DFT results

HSE06 gives tetragonal CsRbBr2F2 (space group I4mm) (at 3 GPa) a volume of 26.3 A^3/atom.
r2SCAN predicts that trigonal Sc3HfAl2C2 (space group P3m1) has a volume of 17.3 A^3/atom.
MACE-MPA-0 (machine-learned potential) predicts that cubic MnIrTe (space group F-43m) (remark: without LO-TO splitting) has a highest-frequency Γ mode without LO–TO splitting of 180 cm^-1.
PET-OMAD-S (machine-learned potential) predicts that rhombohedral BaCaPdGa (space group R3m) has a G_VRH of 6.29 GPa, a polycrystalline Young's modulus (Hill) of 17.56 GPa, a c11 of 54.22 GPa, a c12 of 37.43 GPa, a c13 of 18.69 GPa and a c33 of 26.10 GPa.
optB88-vdW predicts that 2H-VSe2 (space group P6_3/mmc) has an enthalpy of formation of -0.72 eV atom⁻¹.
LDA gives tetragonal CaFe2Al3 (space group P4/mmm) (+3.38% shear strain between [110] and [001]) an electronic density of states near the Fermi level (within about 0.2 eV) of 1.094 states/eV per atom, an electron spin polarization in an energy window around EF of -37.99 % and a highest spin magnetic moment among all atomic sites of 1.337 μ_B.
r2SCAN gives tetragonal SrRhSn (space group P4/nmm) an electronic density of states near the Fermi level (within about 0.4 eV) of 0.732 states/eV per atom.
AK13 predicts that rhombohedral PbGe3Si2N8 (space group R3m) (remark: doubtful) has a hole effective mass mh* harmonically averaged over directions of 2.432 m0.
HSE03 predicts that tetragonal Ta8Hg (space group I4/mmm) has a theoretical bandgap of 0.00 eV.
WC predicts that tetragonal ZrTi2Si2 (space group P4/mbm) has a theoretical bandgap of 0.00 eV.
HSE06 gives NaInZrSe3 (space group P21/m) a theoretical smallest direct gap of 1.111 eV.
PET-OMat-S (machine-learned potential) gives AlGaTe3 (space group Cc) (+2% biaxial strain in the (100) plane) (remark: without LO-TO splitting) a highest-frequency Γ mode without LO–TO splitting of 320 cm^-1.
HSE06 predicts that trigonal Hf2W3VC6 (space group P3m1) has an enthalpy of formation of -0.32 eV atom⁻¹.
PET-OMAD-S (machine-learned potential) predicts that W6PtAg (space group Pm-3) has a lowest zone-centre optic mode frequency (negative when imaginary) of 71.10 cm^-1.
HISS gives YNiB2 (space group Amm2) (at 4 GPa) an electronic density of states near the Fermi level (within about 0.2 eV) of 0.322 states/eV per atom and a mean Fermi velocity ⟨vF⟩ of 4.296 10⁵ m/s.
r2SCAN gives hexagonal WC (space group P-6m2) (+1.5% biaxial strain in the (11-20) plane) an electronic density of states near the Fermi level (within about 0.2 eV) of 0.124 states/eV per atom, an energy difference ΔE with respect to the unstrained lattice of 13.09 meV/atom and a half-trace of the in-plane stress tensor (compression negative) of 13.22 GPa.
r2SCAN gives Au2AgZn (space group P4/mmm) a lowest zone-centre optic mode frequency (negative when imaginary) of 58.50 cm^-1.
PBEsol predicts that D019 WIr3 has an enthalpy of formation of -0.36 eV atom⁻¹.
BEEF-vdW predicts that orthorhombic Ga2S2Se (space group Imm2) has a volume of 24.0 A^3/atom.
PBEsol predicts that cubic CuZnBi (space group F-43m) (on the lattice of CuSnBi) has an electronic density of states near the Fermi level (within about 0.2 eV) of 0.418 states/eV per atom and a mean Fermi velocity ⟨vF⟩ of 9.206 10⁵ m/s.
PBEsol predicts that orthorhombic Sr3Sn2O7 (space group Cmmm) has a volume of 14.4 A^3/atom. In the lab, Sr3Sn2O7 (Cmcm) shows a volume of 14.12 Å³/atom (diffraction).
r2SCAN+D3(BJ) predicts that Hf2ZrNbN4 (space group Pmmm) has a theoretical bandgap of 0.00 eV.
MACE-MPA-0 (machine-learned potential) gives monoclinic Ti2Mo2N3 (space group C2/m) (remark: without LO-TO splitting) a highest-frequency Γ mode without LO–TO splitting of 493 cm^-1.
rev-vdW-DF2 gives trigonal HfTiSe2Te2 (space group P-3m1) (remark: without LO-TO splitting) a highest-frequency Γ mode without LO–TO splitting of 262 cm^-1.